Simulation summary

compound & space group & system & functional & remark & result & experiment \\
\hline
tetragonal Li$_3$MnGaO$_4$ & P$\bar{4}$2c & - & r2SCAN & - & net moment 0.00 μB per atom & - \\
cubic LiEuCdIn & F$\bar{4}$3m & - & r2SCAN & - & density 6.83 g/cm³; energy above competing phases 14 meV/atom; cohesive energy 2.22 eV/atom; states at Fermi level 0.37 per eV per atom & - \\
orthorhombic BaCoS$_2$ & Cmcm & - & r2SCAN & - & volume 23.8 Å³ per atom & BaCoS2 (Cmme): volume = 23.35 Å³/atom (295 K, diffraction) \\
RbFeCl3 & I4/mcm & - & HSE06 & - & computed least direct gap 3.74 eV & - \\
tetragonal LiZnAl$_3$P$_4$ & P$\bar{4}$2m & - & r²SCANh & - & computed band gap 2.17 eV & - \\
Rb2CoCrO4 & I-4 & - & r2SCAN & - & energy of formation -1.79 eV per atom & - \\
alpha-NaMnO2 & C2/m & - & a test of r²SCAN+U's magnetic order (no splitting calculated) & - & mean altermagnetic splitting in HSE06 0.000 eV & - \\
tetragonal ThNiP & P4/nmm & - & r2SCAN & - & net moment 0.00 μB per atom & - \\
tetragonal Gd$_2$O$_2$(SeO$_4$) & I$\bar{4}$2m & - & r2SCAN & - & largest atomic moment 6.86 μB; magnetisation 0.00 T; lead of parallel spins over the best other order -4 meV per magnetic atom & - \\
monoclinic Pb$_2$CuFeO$_4$ & P2$_1$/c & - & a learned potential, which relaxed it where DFT didn't & - & volume, as a learned potential alone relaxes it 14.23 Å³ per atom; formation energy, as a learned potential alone relaxes it -1.188 eV per atom; energy above rivals, as a learned potential alone relaxes it 35 meV per atom & - \\
Ruddlesden-Popper Sr$_3$Mo$_2$O$_7$ & - & - & PBE & - & energy of formation -2.44 eV per atom & - \\
Rb2Lu3AsS4 & R-3m & - & HSE06 & - & computed least direct gap 2.52 eV & - \\
cubic Li$_6$FeCl$_8$ & Fm$\bar{3}$m & - & r2SCAN & - & density 2.35 g/cm³; energy above competing phases 2 meV/atom; cohesive energy 3.51 eV/atom & - \\
orthorhombic Cs$_2$Mn$_7$As$_4$Te$_2$ & Fmm2 & - & r²SCAN+rVV10 & - & volume 25.8 Å³ per atom & - \\
orthorhombic Li$_2$V$_3$F$_8$ & F222 & - & r²SCAN+rVV10 & - & net moment 0.00 μB per atom & - \\
orthorhombic Li$_2$NiO$_3$ & Immm & - & r2SCAN & - & density 4.26 g/cm³; energy above competing phases 110 meV/atom; cohesive energy 4.28 eV/atom; states at Fermi level 0.13 per eV per atom & - \\
rhombohedral Na$_3$BO$_3$ & R$\bar{3}$c & - & r2SCAN & - & computed band gap 2.80 eV & - \\
MnPd3O8 & R-3m & - & r2SCAN & - & largest atomic moment 2.52 μB; magnetisation 0.00 T; lead of parallel spins over the best other order -17 meV per magnetic atom & - \\
rhombohedral Sr$_3$Sb$_2$Te$_2$S$_4$ & R$\bar{3}$m & - & r²SCAN+rVV10 & - & exfoliation energy 18.6 meV/Å² & - \\
triclinic La$_6$PtI$_{10}$ & P$\bar{1}$ & - & r²SCAN+rVV10 & - & net moment 0.00 μB per atom & - \\
cubic K$_2$CuCrF$_6$ & Fm$\bar{3}$m & - & r2SCAN & - & net moment 0.00 μB per atom & - \\
tetragonal ZnGeN$_2$ & I$\bar{4}$2d & - & HSE06, on the structure from r²SCAN+rVV10, of the electrons alone, at long wavelengths & - & refractive index in HSE06 2.282; birefringence in HSE06 0.009 & ZnGeN2 (alloy, P63mc): refractive index = 2.35 (film, at 632.8 nm, rutile prism coupling) \\
orthorhombic HfTiV & Imma & - & r2SCAN & - & volume 18.2 Å³ per atom & - \\
tetragonal PaOs$_2$Si$_2$ & I4/mmm & - & r2SCAN & the magnetic order is undecided & net moment 0.04 μB per atom & - \\
xenotime YbPO$_4$ & - & - & r2SCAN & - & largest atomic moment 0.96 μB & - \\
Ba2OClF & Cmme & - & r²SCAN+rVV10 & - & energy of formation -3.31 eV per atom & - \\
rhombohedral Rb$_3$Fe$_4$Cl$_{12}$ & R$\bar{3}$ & - & r²SCAN+U+rVV10 & - & volume 24.9 Å³ per atom & - \\
elpasolite-type Rb$_2$NaAlF$_6$ & Fm$\bar{3}$m & - & PBE & - & energy of formation -3.16 eV per atom & - \\
monoclinic Na$_2$LiCuMo$_2$O$_8$ & C2/m & - & r2SCAN & - & volume 12.8 Å³ per atom & - \\
cubic antiperovskite Ca$_3$SnO & - & (211) slab & PBE & - & surface energy 0.87 J/m² & - \\
ThP2O7 & P21/m & - & DD-r²SCANH with spin-orbit coupling & - & computed band gap 9.61 eV & - \\
cubic K$_2$SnF$_6$ & Fm$\bar{3}$m & - & r2SCAN & - & energy of formation -2.94 eV per atom & - \\